Calculated properties

Crystal  Symmetry  Case  Theory  Remark  Result  expt.
Ga2Al3As4Sb  R3m, #160  -  PBE  without LO-TO splitting  highest-frequency Γ mode without LO–TO splitting 356 cm-1  -
HfZr2N3  P2/m  -  r2SCAN+SOC  -  DOS near E_F (about ±0.4 eV) 0.309 states/eV per atom  -
WC-type molybdenum phosphide  -  -  optB86b-vdW  doubtful: it includes the strain energy of another functional's geometry  E_form -0.68 eV atom⁻¹  -
Pb4SnSeTe4  R3m, #160  (11-20) slab, 4.6 Å film  SCAN  doubtful: it includes the strain energy of another functional's geometry  surface energy 0.21 J/m2  -
germanium monosulfide  -  Sb-for-Ge substitution in a sheet, 25% Sb  PBE  doubtful  work function φ 3.90 eV  -
zinc-blende SiGe  -  -  HSE06@PBE  -  calculated E_gap 1.13 eV  Si0.5Ge0.5 (alloy, amorphous): optical gap = 1.45 eV (film, hydrogenated a-Si,Ge:H, about 50 at.% Ge, glow discharge, Tauc plot)
CoAl7  P-6m2, #187  Ni-for-Co substitution, 1 in 4  r2SCAN  -  DOS near E_F (about ±0.4 eV) 0.390 states/eV per atom; DOS spin polarization near E_F -4.10 %; total spin moment m_s of the cell 2.181 μ_B; largest atomic spin magnetic moment 0.816 μ_B  -
TlVO3  Pbcm  (010) surface, 11.0 Å film  AM05  doubtful: it includes the strain energy of another functional's geometry  surface energy 0.18 J/m2  -
Ge2Sn3SiN8  Pm  C substituting for N (site 3 of 8), 6.25% C  r2SCAN  -  total spin moment m_s of the cell 0.999 μ_B; largest atomic spin magnetic moment 0.422 μ_B  -
rutile-type manganese(II) fluoride  -  (001) slab, 9.9 Å film  PBEsol+U  not the ground state  electron affinity (EA) 2.60 eV  -
WMoS2Te2  Cm, #8  -  r2SCAN+D3(BJ)  -  unit-cell edge length a 13.30 Å; b 3.350 Å; c 5.804 Å; ρ 7.777 g cm⁻³; average nearest-neighbour interatomic distance 2.514 Å; lattice angle β of the conventional cell 98.37 °  -
Al2NP  R3m  (11-20) surface, 10.3 Å film  PBEsol  -  VBM depth below vacuum 4.90 eV  -
WTiO4  Imm2, #44  Al-for-Ti substitution, 1 in 4  r2SCAN+SOC  -  DOS near E_F (about ±0.4 eV) 0.522 states/eV per atom  -
Bi2TeSSe  Pm, #6  -  optB88-vdW  doubtful  hole effective mass (harmonic mean over directions) 0.205 m₀  -
Pd2Au3  -  (100)-oriented film, about 8 Å thick ({211} on the underlying cubic axes)  PBE  -  work function φ 5.03 eV  -
GaAl4As4Sb  R3m, #160  (11-20) slab, 4.1 Å film  PBE  -  surface energy 0.48 J/m2  -
InGa4AlP6  P1, #1  -  PBEsol  -  calculated widest DOS gap near the Fermi level E_F 1.238 eV; calculated energy separation between the highest filled and lowest empty states 1.238 eV  -
platinum dialuminide  I4/mcm, #140  -  r2SCAN  -  E_form -0.71 eV atom⁻¹  PtAl2 (Fm-3m): formation enthalpy = -252 kJ/mol (quoted from the de Boer and Pretorius compilations)
MoRuGe2  P21, #4  (100) slab, 14.7 Å film  LDA  -  DOS near E_F (about ±0.2 eV) 0.742 states/eV per atom  -
Bi3SbAs2Se3Te6  -  two-dimensional crystal  rVV10  doubtful  VBM depth below vacuum 5.56 eV  -
Ga2AlSbAs2  I-4m2, #119  (100) slab, 8.2 Å film  optB88-vdW  -  VBM depth below vacuum 4.90 eV  -
rock-salt LiCl  Fm-3m  (001) surface, 12.7 Å film  HSEsol  -  VBM depth below vacuum 8.05 eV  -
Al2O3  R-3  (11-20) surface, 7.2 Å film  PBEsol  -  VBM depth below vacuum 7.29 eV  -
β-tin silicon  -  (001) slab, 10.5 Å film  r2SCAN  doubtful: it includes the strain energy of another functional's geometry  surface energy 0.72 J/m2  Si (Fd-3m): surface energy = 1.24 J/m² (single crystal, solid-vapour)
In3P2As  I-4m2  -  SevenNet-l3i5 (machine-learned potential)  without LO-TO splitting  highest-frequency Γ mode without LO–TO splitting 322 cm-1  -
hcp ruthenium  P63/mmc, #194  (0001) slab, 8.5 Å film  r2SCAN+SOC  -  DOS near E_F (about ±0.2 eV) 1.149 states/eV per atom  -
PbSnSe2  R-3m, #166  Bi-for-Pb substitution, 1 in 7  PBE  doubtful  substitution energy E_sub 0.91 eV  -
chromium(III) fluoride  R-3c, #167  neutral vacancy on the F sublattice, 32-atom cell  r2SCAN  -  total spin moment m_s of the cell 25 μ_B; largest atomic spin magnetic moment 2.706 μ_B  -
chromium niobate  I-4m2, #119  -  PBEsol  -  magnetization M 0.49 μB per atom  -
rutile GeO2  P42/mnm  (100) surface, 9.0 Å film  PBE  -  surface energy 0.82 J/m2  -
HZO  P21/c, #14  -  LDA  -  minimum distance between any two atoms 2.060 Å  -
ZrSnTe  P4/nmm, #129  -  LDA  doubtful  DOS near E_F (about ±0.4 eV) 0.271 states/eV per atom  -